DFT results

- IrO2 in P42/mnm: r2SCAN DOS within ~0.2 eV of EF 0.473 states/eV per atom, intraband plasma frequency ωp (isotropic average) 3.921 eV, Drude ħω_p (ab-plane component) 4.249 eV, ωp ∥ c 3.164 eV, product of resistivity and electron mean free path, averaged over directions 11.96 10⁻¹⁶ Ω m², ρ0λ within the basal plane 10.60 10⁻¹⁶ Ω m²
- CaF2-type CoSi2, under uniaxial strain of -3% in the [001] direction, other dimensions fixed: PBEsol DOS within ~0.2 eV of EF 0.328 states/eV per atom, mean magnitude of the group velocity on the Fermi surface 7.625 10⁵ m/s, intraband plasma frequency ωp (isotropic average) 6.597 eV, Drude ħω_p (ab-plane component) 6.667 eV, ωp ∥ c 6.454 eV, product of resistivity and electron mean free path, averaged over directions 9.014 10⁻¹⁶ Ω m²; vs experiment: unstrained CoSi2 (Fm-3m): plasma energy 5.8 eV (optical)
- CaF2-type Ga2Pt: PBE DOS within ~0.2 eV of EF 0.412 states/eV per atom, mean magnitude of the group velocity on the Fermi surface 9.890 10⁵ m/s
- Nb2CN in No. 123: PBE DOS within ~0.2 eV of EF 0.429 states/eV per atom, mean magnitude of the group velocity on the Fermi surface 8.118 10⁵ m/s
- β-AlCo, at 9 GPa: LDA DOS within ~0.2 eV of EF 0.355 states/eV per atom, mean magnitude of the group velocity on the Fermi surface 3.236 10⁵ m/s
- NiAs-type ScTe: PBEsol DOS within ~0.2 eV of EF 0.764 states/eV per atom, mean magnitude of the group velocity on the Fermi surface 3.458 10⁵ m/s, intraband plasma frequency ωp (isotropic average) 3.227 eV, Drude ħω_p (ab-plane component) 2.928 eV, ωp ∥ c 3.754 eV, product of resistivity and electron mean free path, averaged over directions 17.43 10⁻¹⁶ Ω m²
- 211 MAX phase AlNb2C: LDA DOS within ~0.2 eV of EF 0.398 states/eV per atom
- tantalum molybdenum nitride (Ta2MoN3) in No. 187, cell parameters taken from W2MoN3: LDA DOS within ~0.2 eV of EF 0.344 states/eV per atom
- Zr-Nb-Mo compound ZrNbMo2 in No. 225: r2SCAN (remark: doubtful) DOS within ~0.2 eV of EF 1.080 states/eV per atom
- WPtGe2 in Fm-3m: PBE DOS within ~0.2 eV of EF 0.260 states/eV per atom, mean magnitude of the group velocity on the Fermi surface 6.665 10⁵ m/s, intraband plasma frequency ωp (isotropic average) 5.041 eV, product of resistivity and electron mean free path, averaged over directions 15.32 10⁻¹⁶ Ω m²
- zirconium niobium nitride (Zr3NbN4) in No. 123: PBE DOS within ~0.2 eV of EF 0.363 states/eV per atom
- Ti2AlC MAX phase in P63/mmc, +3% biaxial strain in the (0001) plane, other dimensions held: WC DOS within ~0.2 eV of EF 0.331 states/eV per atom
- L12 Pt3In in Pm-3m, -1% biaxial strain in the (001) plane: PBEsol DOS within ~0.2 eV of EF 0.730 states/eV per atom, mean magnitude of the group velocity on the Fermi surface 3.979 10⁵ m/s, intraband plasma frequency ωp (isotropic average) 4.974 eV, Drude ħω_p (ab-plane component) 5.052 eV, ωp ∥ c 4.816 eV, product of resistivity and electron mean free path, averaged over directions 9.375 10⁻¹⁶ Ω m²
- hafnium niobium carbide (HfNbC2) in No. 166, cell parameters taken from HfZrC2: PBEsol DOS within ~0.2 eV of EF 0.338 states/eV per atom, mean magnitude of the group velocity on the Fermi surface 6.080 10⁵ m/s, intraband plasma frequency ωp (isotropic average) 5.453 eV, Drude ħω_p (ab-plane component) 5.348 eV, ωp ∥ c 5.657 eV, product of resistivity and electron mean free path, averaged over directions 10.94 10⁻¹⁶ Ω m²
- cadmium oxide (CdO) in No. 225, at 2 GPa: PBEsol DOS within ~0.2 eV of EF 0.042 states/eV per atom
- Y-Ga compound YGa2 in No. 191, +3.6% (0001) biaxial strain, out-of-plane dimension fixed: PBEsol DOS within ~0.2 eV of EF 0.515 states/eV per atom, mean magnitude of the group velocity on the Fermi surface 5.615 10⁵ m/s, intraband plasma frequency ωp (isotropic average) 4.675 eV, Drude ħω_p (ab-plane component) 5.063 eV, ωp ∥ c 3.781 eV, product of resistivity and electron mean free path, averaged over directions 15.10 10⁻¹⁶ Ω m²
- Ag2CuAl in P3m1: LDA DOS within ~0.2 eV of EF 0.284 states/eV per atom, mean magnitude of the group velocity on the Fermi surface 8.629 10⁵ m/s
- hexagonal NbB2: PBE DOS within ~0.2 eV of EF 0.350 states/eV per atom, mean magnitude of the group velocity on the Fermi surface 8.053 10⁵ m/s, intraband plasma frequency ωp (isotropic average) 8.431 eV, Drude ħω_p (ab-plane component) 8.338 eV, ωp ∥ c 8.614 eV, product of resistivity and electron mean free path, averaged over directions 6.021 10⁻¹⁶ Ω m²
- titanium tungsten nitride (TiWN) in No. 129: r2SCAN DOS within ~0.2 eV of EF 0.828 states/eV per atom
- In in No. 139, under uniaxial strain of +3% in the [100] direction, other dimensions fixed: PBEsol DOS within ~0.2 eV of EF 0.452 states/eV per atom, mean magnitude of the group velocity on the Fermi surface 14.70 10⁵ m/s, intraband plasma frequency ωp (isotropic average) 10.50 eV, product of resistivity and electron mean free path, averaged over directions 7.054 10⁻¹⁶ Ω m², axial stress under uniaxial loading (tensile positive) 1.324 GPa; vs experiment: unstrained In (I4/mmm): plasma energy 10.9 eV (unrestricted Drude plus two-Lorentz fit)
- La-Pt compound LaPt5 in No. 191, cell parameters taken from LaZn5: AM05 DOS within ~0.2 eV of EF 0.722 states/eV per atom
- δ-WN in P-6m2: RPBE+SOC DOS within ~0.2 eV of EF 0.566 states/eV per atom, mean magnitude of the group velocity on the Fermi surface 6.238 10⁵ m/s
- TiRhCuAl in P4mm: PBEsol DOS within ~0.2 eV of EF 0.752 states/eV per atom, mean magnitude of the group velocity on the Fermi surface 3.207 10⁵ m/s, Voigt–Reuss–Hill shear modulus 70.23 GPa, E_VRH 185.1 GPa, elastic constant C11 247.3 GPa, elastic constant C12 117.1 GPa
- Ti-Ta-W compound TiTaW2 in No. 99: LDA (VWN) DOS within ~0.2 eV of EF 1.097 states/eV per atom, mean magnitude of the group velocity on the Fermi surface 4.454 10⁵ m/s